At the HSE06 level, MnNi4Si5Ge (#8) (remark: doubtful: it includes the strain energy of another functional's geometry) shows an excess enthalpy over a mechanical mixture of I-42m MnNi4Ge6 and I-42m MnNi4Si6 of 2.053 meV per atom.
At the HSE06 level, the (001) surface of Cu3ZnAl2 (Imma) (18.8 Å film) shows a theoretical bandgap of 0.00 eV.
According to LDA, the neutral V(Ag) defect in AgGeAsO5 (#15) (32-atom cell) has a cell spin magnetic moment of 1 μ_B and a maximum atom-resolved spin moment of 0.183 μ_B.
According to r2SCAN, the neutral V(La) defect in LaZnF5 (#15) (28-atom cell) has a cell spin magnetic moment of 3 μ_B and a maximum atom-resolved spin moment of 0.355 μ_B.
According to PBEsol, YNi2Al2 (#139) has a DOS within ~0.2 eV of EF of 0.659 states/eV per atom, a VRH shear modulus G of 39.91 GPa, an E_VRH of 107.7 GPa, an elastic tensor component C11 of 153.1 GPa, an elastic tensor component C12 of 99.05 GPa and an elastic tensor component C13 of 102.1 GPa.
At the HSEsol level, Fe substituting for In in Sc2InSe (P63/mmc) (1 in 8) shows a DOS within ~0.4 eV of EF of 0.427 states/eV per atom, a spin polarization P close to the Fermi level of 3.04 %, a cell spin magnetic moment of 0.548 μ_B and a maximum atom-resolved spin moment of 3.005 μ_B.
According to PBEsol, the (100) surface of Pt2ZnGa2 (P4/mbm) (3.5 Å film) has a DOS within ~0.2 eV of EF of 0.668 states/eV per atom.
At the r2SCAN level, the Se(S) defect (4-fold site) in Ta9Ni2S6 (#189) (8.33% Se) shows a lattice parameter a of 10.15 Å, a lattice constant c of 3.390 Å, an average of the 4 shortest interatomic distances from the doping site of 2.581 Å and a volume change per atom of 0.384 %.
At the MS1 level, Au substituting for Si in Heusler MnCo2Si (Fm-3m) (25% Au) shows a DOS within ~0.4 eV of EF of 0.512 states/eV per atom, a spin polarization P close to the Fermi level of 0.26 %, a cell spin magnetic moment of 19.56 μ_B and a maximum atom-resolved spin moment of 3.272 μ_B.
According to r²SCAN+D3(BJ), the neutral V(Zn) defect (next to 2 Se and 2 Te) in ordered ZnSe0.75Te0.25 (#38) (32-atom cell, from the pure elements) has a defect formation energy of 2.80 eV.
At the PBEsol level, the (101) Hf5Te4 surface (#87) (7.0 Å film) shows a surface energy of 1.27 J m⁻².
According to r2SCAN, the (100) HfTiV2O8 surface (#65) (9.7 Å film) has a magnetization M of 0.17 μB per atom.
At the r²SCAN+SOC level, RbAgHgTe2 (C2/m) (remark: doubtful: it includes the strain energy of another functional's geometry) shows a heat of formation of -0.54 eV atom⁻¹.
According to r2SCAN, BaGeO3 (#19) has a V/N of 17.1 Å3/atom.
According to LDA+U, NiWO4 (P2/c) (remark: not the ground state) has a magnetization M of 0.33 μB per atom.
According to HSE06+D3, NbS3-I (P-1) has a theoretical bandgap of 1.17 eV. When it is measured, the band gap is 1.0 eV (photoconduction edge).
According to WC, Ir8In (I4/mmm) has a DOS within ~0.2 eV of EF of 1.170 states/eV per atom.
At the r2SCAN level, the (001) Sr2O5I surface (#5) (11.3 Å film) shows a mean nearest-neighbour (NN) spacing of 2.047 Å, a film thickness measured between the outermost atomic centers of 9.145 Å and a shortest interatomic distance d_min of 1.839 Å.
At the DD-RSH-CAM level, thortveitite-type Sc2Si2O7 shows a theoretical largest spacing between adjacent energy levels near the Fermi level of 8.659 eV and a theoretical gap between the highest occupied and lowest unoccupied levels of 8.659 eV.
According to r²SCAN+D4, the (100) Fr4OCl2 surface (#139) (8.7 Å film) has a surface energy of 0.16 J m⁻².
According to MACE-MPA-0 (machine-learned potential), the (110) LaNiCu2 surface (#2) (12.1 Å film) has a surface energy of 0.98 J m⁻².
At the r2SCAN level, a neutral Pt-on-Rh antisite (4-fold site) in La2Rh3PtP4 (C222) (30-atom cell) shows an average outward relaxation of the first-neighbor shell around the defect of 0.015 Å and a max. displacement of host atoms of 0.229 Å.
At the HSE06 level, CaSb7Te6 (#160) (far pair) (remark: doubtful: it includes the strain energy of another functional's geometry) shows a defect–defect interaction energy (negative if attractive) of 2.168 eV.
At the r2SCAN level, YAg3Pd8Bi4 (I4/mmm) shows a V/N of 19.0 Å3/atom.